First-principles data

L12 FePd3 by r2SCAN meta-GGA => bulk modulus K 187 GPa; vs lab value: bulk modulus = 183 GPa (atomically ordered cubic (Cu3Au type), high-pressure powder neutron diffraction)
As1 Ge1 P1 Zn1 (I212121, #24) by r2SCAN meta-GGA => lattice thermal conductivity along the most conductive direction at 300 K (BTE, r2SCAN) 23.24 W/m-K
Ca2TiRuO6 (P21/c) by r2SCAN meta-GGA => E_f -2.76 eV atom⁻¹
Cr2 Li2 O7 (C2/c, #15) by HSE06 hybrid DFT => calculated band-gap energy 3.81 eV
Ge1 In1 Pd4 (Pmc21, #26) by r2SCAN meta-GGA => calculated band-gap energy 0.00 eV
Cu1 O15 V6 (P1, #1) by r2SCAN+U, at 300 K with vibrations => finite-temperature volume V at 300 K (r²SCAN+U, vibrations included) 12.01 Å^3/atom
B1 Cu2 S3 (Cmc21, #36), (001) facet by r2SCAN meta-GGA => surface formation energy 0.47 J/m²
Ca1 Mo6 Se8 (R-3, #148) by r2SCAN+rVV10, from the Fermi surface => mean plasma frequency 1.08 eV
ordered Mg0.25Hg0.25Zn0.5S (I-4, #82) by r2SCANh => calculated band-gap energy 2.60 eV
Al1 C1 Dy1 O1 (R-3m, #166) by r2SCAN+rVV10 => volume 13.3 Å^3/atom
CdZnS2 (P-4m2) by r2SCAN meta-GGA => lattice thermal conductivity along the most conductive direction at 300 K (BTE, r2SCAN) 14.47 W/m-K
Ho2 Po1 S2 (Immm, #71) by HSE06 hybrid DFT (remark: 4f moments left out) => magnetization M 0.00 Bohr magnetons per atom
Ag2 Cu1 S4 Sb1 (I-4, #82), temperature: 300 by Boltzmann equation in r2SCAN => κl,avg (300 K, phonon BTE, r2SCAN) 0.59 W/m-K, κ_lat along the lowest-conductivity axis (T = 300 K, r²SCAN) 0.56 W/m-K, ratio of the largest to the smallest principal lattice thermal conductivity at 300 K calculated with r2SCAN 1.07, mean phonon Γ/ω (r2SCAN, 300 K) 5.6 %, ratio of coherence conductivity κc to total lattice thermal conductivity κL at 300 K (BTE with the r2SCAN functional) 21.00 %
Fe2 Pd5 (I4/mmm, #139) by r2SCAN meta-GGA => E_f -0.15 eV atom⁻¹
Mn3 O4 (I41/amd, #141) by r2SCANh => maximum magnetic moment on an individual atom 4.01 μB, saturation magnetic polarisation Js 0.00 T, min(E_non-FM) − EFM -63 meV per magnetic atom; vs lab value: ordered moment = 3.78 μB (hausmannite, for Mn, 29 K, tetrahedral A site), saturation magnetisation = 0.274 T (body-centred tetragonal, 0 K)
Ag1 Al1 Te4 Zn2 (I-42m, #121) by phonons at Γ and the response to a field (r2SCAN) => εs (AMSET input) 10.2, polar phonon effective energy ħω_eff 25 meV
Se4 Sn1 Zr1 (Imm2, #44) by r2SCAN+rVV10 => BTE-calculated LTC along the a axis at 300 K using r2SCAN 5.27 W/m-K, phonon mean free path at which the normalized cumulative κL reaches 0.5 (BTE with r2SCAN, T = 300 K) 29.8 nm, average LTC at 300 K excluding isotope scattering, from r2SCAN Boltzmann transport calculations 3.13 W/m-K, r2SCAN BTE 4ph share of heat-carrying phonon scattering at T = 300 K 10.7 %, lattice thermal conductivity along the most conductive direction at 300 K (BTE, r2SCAN) 5.27 W/m-K
Ge3 La1 Ru1 (I4mm, #107) by r2SCAN meta-GGA => elastic shear modulus 53 GPa, Young's modulus (Y) 135 GPa
Y2CdGe2 (P4/mbm) by isotropic Eliashberg theory in r2SCAN => isotropic Migdal–Eliashberg critical temperature 0.0 K
Ir1 O1 Y3 (Cmcm, #63) by Ziman's formula (on r2SCAN's electron-phonon coupling, with PBEsol's spin-orbit correction) => temperature coefficient of the phonon-limited resistivity at 300 K (r2SCAN, with any spin-orbit correction) 0.354 % per K
Hg1 Pd4 Te3 (Imm2, #44) by r2SCAN meta-GGA => E_f -0.33 eV atom⁻¹
Cu1 Ga1 S1 Se1 (I212121, #24) by HSE06 hybrid DFT => E_f -0.68 eV atom⁻¹
S2 Sc2 Te1 (Immm, #71) by r2SCAN, harmonic => r2SCAN wavenumber of the lowest Γ-point optical phonon (negative when imaginary) 55 cm^-1, ω_max(Γ) (r2SCAN, no LO-TO splitting) 330 cm^-1, softest cell-doubling zone-boundary phonon in r2SCAN (imaginary frequencies given as negative) 25 cm^-1, frequency of the most unstable phonon mode from r2SCAN (negative, or 0 if all modes are stable) 0 cm^-1, maximum phonon frequency (r2SCAN) 407 cm^-1, mean phonon wavenumber at the r²SCAN level 193 cm^-1
ZrO2 (P-43m) by r2SCAN meta-GGA => volume 11.2 Å^3/atom; vs lab value: ZrO2 (P21/c): volume = 11.72 Å³/atom (diffraction)